Computed values

Experimentally, bulk ScVO4 (I41/amd) has an optical gap of 3.49 eV (77 K, lowest band of the luminescence excitation spectrum). HISS gives the (001) facet of scheelite-type scandium vanadate (I4_1/a, no. 88) (7.9 Å thick film) a computed minimum direct energy gap of 4.884 eV.
OFR2 predicts that a neutral native In interstitial in In2AgAu9 (P4/mmm, no. 123) (cell size N_atoms = 24) has a DOS within ~0.4 eV of EF of 0.317 states/eV per atom.
HSE12 predicts that the (001) facet of TiBaS4 (C2/c, no. 15) (11.1 Å thick film) has a computed VBM–CBM gap of 2.47 eV.
PBEsol predicts that the (001) surface of GdRu4Sn6 (I-42m) (9.8 Å film) has a DOS within ~0.2 eV of EF of 0.684 states/eV per atom, a spin polarization near the Fermi level of -3.32 % and a maximum spin magnetic moment on a single atom of 6.984 μB.
PBEsol predicts that the (100) facet of Ga2HfY2 (P4/mbm, no. 127) (7.3 Å thick film) has a computed VBM–CBM gap of 0.00 eV.
HSE06 gives the (100) facet of Ba4SbTe2Br (I4/mmm, no. 139) (6.9 Å thick film) an ionisation energy of 3.68 eV.
PBEsol gives substitutional O on the F site in a sheet of copper(III) fluoride (on 1 of 24 sublattice sites) (remark: doubtful) an ionisation energy of 9.14 eV.
r²SCAN predicts that the (11-20) facet of InAuSb (P3m1, no. 156) (12.2 Å thick film) has a mean nearest-neighbour distance of 2.760 Å, a film thickness (nucleus to nucleus) of 10.32 Å and a separation of the closest pair of atoms of 2.717 Å.